First-principles data

With revM06, we obtain for tetragonal Ca₃ZnN₂O in P4/mmm a computed smallest direct gap of 3.649 eV.
With PBEsol, we obtain for orthorhombic TaPt in Cmcm ((010) in-plane biaxial strain of +1.5%) a volume of 16.6 Å³ per atom.
Calculations on monoclinic Ag₂CuZn in C2/m with HSE06 yield a lowest optical phonon at the zone centre (negative if imaginary) of 85.09 cm⁻¹.
With PBEsol, we obtain for orthorhombic RuCu₃ in Cmmm a density of states within about 0.2 eV of the Fermi level of 0.381 states/eV per atom, a shear modulus (Hill average) of 80.44 GPa, a Young's modulus (Hill average) of 213.5 GPa, a Drude plasma energy (mean over directions) of 5.616 eV, a resistivity times mean free path, ρλ (mean over directions) of 10.75 10⁻¹⁶ Ω m² and a Poisson's ratio (Hill average) of 0.327.
With PET-MAD-S 1.6 (machine-learned potential), we obtain for orthorhombic Mg₂SiO₄ in Cmc2₁ (external pressure of 20 GPa) a volume of 7.9 Å³ per atom. Experiment gives Mg2SiO4 (Pnma) at ambient pressure a volume of 10.37 Å³/atom (298 K, diffraction).
Calculations on HfAg2 in P4/nmm (at 7.5 GPa) with PBEsol yield a lowest optical phonon at the zone centre (negative if imaginary) of 74.10 cm⁻¹.
With r²SCANh, we obtain for trigonal Cs₄Sn₃PbSb₄ in P3m1 ((10-10) in-plane biaxial strain of -2.4%) a computed smallest direct gap of 0.609 eV.
Calculations on trigonal Sc₆Sn₂N in P-3m1 with MACE-MPA-0 (machine-learned potential) yield a bulk modulus of 69 GPa.
With PET-OMAD-S (machine-learned potential), we obtain for tetragonal Ti₂ZnSb₃ in P-4m2 a formation energy of -0.40 eV per atom.
Calculations on rhombohedral InSbGeTe₄ in R3m with r²SCAN+rVV10 yield a volume of 30.3 Å³ per atom.
With MS-PBEl, we obtain for orthorhombic AlO in Immm (constrained to the GaO lattice) a computed band gap of 2.82 eV.
Calculations on CaCu5-type SrPt₅ ((10-10) in-plane biaxial strain of -1.2%) with r2SCAN yield a volume of 18.5 Å³ per atom. Experimentally, unstrained SrPt5 (P6/mmm) has a volume of 18.35 Å³/atom (diffraction).